CdZrSeO6 (P312), on the lattice of CdTiSeO6 / GGA-PBEsol / theoretical bandgap energy 1.5 eV
AgNi2AlO4 (I-42m), +1.2% biaxial strain in the (110) plane / r²SCAN / ε⊥ (normal to the (110) plane) -2.176 %
LuMo5 (P4/mmm) / r²SCAN / electronic density of states near the Fermi level (within about 0.2 eV) 0.728 states/eV per atom / isotropic shear modulus μ (Hill approximation) 89.63 GPa / aggregate Young's modulus Y (VRH) 231.7 GPa / elastic constant C11 356.0 GPa / elastic constant C12 121.5 GPa / elastic constant C13 112.5 GPa
Ga2AlP2As (P3m1), +1.2% biaxial strain in the (0001) plane / r²SCAN+D3(BJ) / theoretical Eg (direct) 1.792 eV
BaZn (Cmcm) / HSE06 (remark: doubtful: it includes the strain energy of another functional's geometry) / energy per atom referenced to the CsCl-type structure -4.38 meV atom⁻¹
AgCu6In (P-6m2) / GGA-PBEsol / cell volume per atom 13 Å3/atom
Ti2Pt2Ni2InAl (P-4m2), -0.5% uniaxial strain along [001] / r²SCAN / a-axis lattice constant 4.253 Å / cell parameter along the c axis 6.481 Å / crystal density 10.55 g/cm3 / average distance from each atom to its closest neighbor 2.623 Å / distance from aluminum to the closest atom in its first coordination shell 2.571 Å / maximum distance from Al to its first-shell neighbors 2.594 Å
Ti6WO12 (R-3) / r²SCAN (remark: without LO-TO splitting) / highest phonon wavenumber at q = 0 (without LO–TO splitting) 599 cm⁻¹
Sc2InAl2N5 (R-3m), -3.6% biaxial strain in the (0001) plane, other dimensions held / HSE06 / theoretical Eg (direct) 2.607 eV
YIn3GaN5 (R3m), on the lattice of ScIn3GaN5 / PET-OMAD-S (machine-learned potential) / lowest zone-centre optic mode frequency (negative when imaginary) 34.68 cm⁻¹
CaRh3GaGe (P-6m2) / HSE06 / heat of formation -0.9 eV/atom
Cr2NiAu3Pd2 (Fmmm) / r²SCAN / B0 153 GPa
MgAu5As (P4/mmm) / r²SCAN+D3(BJ) / theoretical bandgap energy 0.0 eV
CaBeF4 (I41/a), +5.4% shear strain between [110] and [001] / r²SCAN (remark: without LO-TO splitting) / highest phonon wavenumber at q = 0 (without LO–TO splitting) 794 cm⁻¹
titanium monoaluminide (P-6m2) / LAK / electronic density of states near the Fermi level (within about 0.2 eV) 1.142 states/eV per atom / Fermi-surface average of vF 3.203 10⁵ m/s
AgTlSe (Pnma), -0.8% biaxial strain in the (010) plane / HSE06 / cell volume per atom 25 Å3/atom [experiment: unstrained AgTlSe (Pnma): volume 25.11 Å³/atom (diffraction)]